First-principles data

rhombohedral Co₄Ga₃Ge in R3, #146 / r2SCAN / enthalpy of formation -0.12 eV/atom
tetragonal MgBe₇Cd₈Sn₁₆P₃₂ in P4̄, #81 / r2SCANh / enthalpy of formation -0.23 eV/atom
cubic LiCu₇ in Fm3̄m, #225 / r2SCAN / enthalpy of formation -0.01 eV/atom
Sr2NiGe3 in Fmmm / PBEsol / enthalpy of formation -0.59 eV/atom
hexagonal PtSn / r2SCAN / enthalpy of formation -0.61 eV/atom [observed: formation enthalpy -117.2 kJ/mol, or -0.6071 eV/atom (298 K, direct calorimetry)]
rhombohedral ZnInAsTe in R3m, #160 / HSE06+D3 / enthalpy of formation -0.39 eV/atom
hexagonal LuFe₂ in P6₃/mmc, #194 / r2SCAN / enthalpy of formation -0.04 eV/atom
cubic Hf₃CdN in Pm3̄m, #221 / r2SCAN / enthalpy of formation -0.77 eV/atom
orthorhombic Ti₂BN in Cmcm, #63 / r2SCAN / enthalpy of formation -1.45 eV/atom
triclinic Ra₂As₂O₇ in P1̄, #2 / r2SCAN / enthalpy of formation -2.23 eV/atom
Li18Ta17ReO36 in Cm / r2SCAN / enthalpy of formation -2.51 eV/atom
tetragonal ZrV₂N in P4/nmm, #129 / r2SCAN / enthalpy of formation -0.98 eV/atom
monoclinic LiGd₂RuO₆ in P2₁/c, #14 / r2SCAN / enthalpy of formation -2.68 eV/atom
hexagonal Sr₃(BO₃)As in P6₃/mmc, #194 / r2SCAN / enthalpy of formation -2.61 eV/atom
orthorhombic NiIrO₄ in Cmmm, #65 / r2SCANh / enthalpy of formation -0.97 eV/atom
rhombohedral CdGaPS in R3m, #160 / HSE06 / enthalpy of formation -0.61 eV/atom
monoclinic Sc₂Ti₂O₇ in C2/m, #12 / r2SCANh / enthalpy of formation -3.60 eV/atom
tetragonal KCuZnTe₂ in I4̄m2, #119 / r2SCAN / enthalpy of formation -0.63 eV/atom
monoclinic Y₃Pt₄Ga₇ in C2/m, #12, no spin / r2SCAN+rVV10 / enthalpy of formation -0.96 eV/atom
orthorhombic Ce₂ThO₆ in Immm, #71 / r2SCAN / enthalpy of formation -3.87 eV/atom
Cr2O(PO4) in C2/c / r2SCAN+U+rVV10 / enthalpy of formation -2.32 eV/atom
tetragonal ZrCuSiAs in P4/nmm, #129 / revTPSS / enthalpy of formation -0.72 eV/atom
rhombohedral Rb₄SrI₆ in R3̄c, #167 / r2SCAN / enthalpy of formation -1.80 eV/atom
rhombohedral Ba₃Ru₂O₉ in R3̄m, #166 / r2SCAN+U / enthalpy of formation -1.93 eV/atom